Benchmark for Y8CoIn3 (P63mc)

Lattice constant c: lab: 7.007 Å (X-ray powder diffraction) | calculated: r2SCAN meta-GGA 7.09 Å; DFT (PBE) 7.054 Å
Lattice constant a: lab: 10.368 Å (X-ray powder diffraction) | calculated: r2SCAN meta-GGA 10.35 Å; DFT (PBE) 10.39 Å